First-principles data

crystal	symmetry	system	theory	result	lab value
MoTi	Cmmm	-	DFT-PBE	average DOS within approximately ±0.2 eV of the Fermi level 1.194 states/eV per atom; energy per atom referenced to the Cmme structure -66.39 meV/atom	-
NbTiSi$_{4}$	Amm2	-	DFT-PBEsol	heat of formation -0.6 eV per atom	-
Ba2CuCrF8	Fmmm	-	DFT-PBEsol	net magnetic moment μ 0.3 μB/atom	-
InAlSb2	F-43m	-	DFT-PBEsol	mean atomic volume 32 Å³/atom	-
MoCoZn2	P4/mmm	+4.5% shear strain between [001] and [110]	DFT-PBE	net magnetic moment μ 0.4 μB/atom	-
Ni4SiGe3	Pm	-	DFT-PBE	average DOS within approximately ±0.2 eV of the Fermi level 0.269 states/eV per atom	-
Ag$_{5}$PS$_{4}$Cl$_{2}$	Amm2	uniaxial [001] strain of +3%, laterally clamped	DFT-PBEsol	hole effective mass (harmonic mean over directions) 1.463 m0; E$_{strained}$ − E$_{unstrained}$ 3.226 meV/atom; uniaxial normal stress (compression negative) 1.618 GPa	-
Sc2Se2Te	I-4m2	-	DFT (LDA)	heat of formation -1.4 eV per atom	-
ordered PtGe$_{0.5}$Si$_{0.5}$	P2$_{1}$	-	DFT (LDA)	ρ 13.34 g/cc; average nearest-neighbor distance 2.424 Å; lattice parameter along the a axis 4.892 Å; cell parameter along the b axis 4.613 Å; c-axis lattice parameter 5.921 Å; cell angle beta (conventional cell) 113.9 degrees	-
PbGa2O4	Cc	+1.5% biaxial strain in the (001) plane, other dimensions held	PBE0@PBE	calculated band gap E$_{g}$ 5.4 eV	-
FeCuP	P-62m	at p = 6 GPa	WC	net magnetic moment μ 0.6 μB/atom	-
GaInO$_{3}$	R-3	uniaxial strain ε = +1% along [1-100]	DFT-PBEsol	average lateral strain -0.331 %	-
Ti$_{2}$HfBaO$_{7}$	Imma	at p = 16 GPa	r2SCAN+rVV10	hole effective mass (harmonic mean over directions) 0.748 m0	-
Al$_{6}$NbTi	C2/m	-	DFT-PBEsol	lattice parameter along the a axis 9.398 Å; cell parameter along the b axis 3.818 Å; c-axis lattice parameter 7.644 Å; ρ 4.014 g/cc; average nearest-neighbor distance 2.697 Å; cell angle beta (conventional cell) 114.1 degrees	-
Ga$_{4}$TeSe$_{2}$S	P3m1	-	LDA (VWN)	calculated direct gap E$_{g}$,dir 0.411 eV	-
15R-SiC	R3m	+2.4% biaxial strain in the (0001) plane	Vashishta (force field)	mean atomic volume 11 Å³/atom	unstrained SiC (P3m1): volume = 10.34 Å³/atom (diffraction)
GeBi3SbTe7	P3m1	-	DFT-PBE	effective mass of electrons 0.12 m0	-
CaIrO3	Cmcm	-	SevenNet-0 (machine-learned potential)	heat of formation -1.7 eV per atom	-
rhombohedral ScGaAl2Se6	R3, rhombohedral	-	MACE-MPA-0 (machine-learned potential)	heat of formation -0.9 eV per atom	-
AlCoNi	F-43m	-	MACE-MPA-0 (machine-learned potential)	mean atomic volume 14 Å³/atom	-
FeCo9	P-6m2	at 1.5 GPa	DFT-PBE	net magnetic moment μ 1.7 μB/atom	-
AuIrGe$_{2}$	Pmn2$_{1}$	-	PET-OMAD-S (machine-learned potential)	mean atomic volume 16 Å³/atom	-
TiZrPb$_{2}$O$_{6}$	I4/m	(001) in-plane biaxial strain of +2.4%	DFT-PBEsol	E$_{strained}$ − E$_{unstrained}$ 12.73 meV/atom; direction-averaged in-plane stress σ$_{ip}$ (positive for tension) 6.485 GPa	-
Si2GeSn	Pmma	-0.8% uniaxial strain along [100]	DFT (LDA)	lattice parameter along the a axis 3.969 Å; cell parameter along the b axis 4.060 Å; c-axis lattice parameter 11.55 Å; ρ 4.415 g/cc; average nearest-neighbor distance 2.434 Å; smallest first-neighbour distance of silicon 2.377 Å	-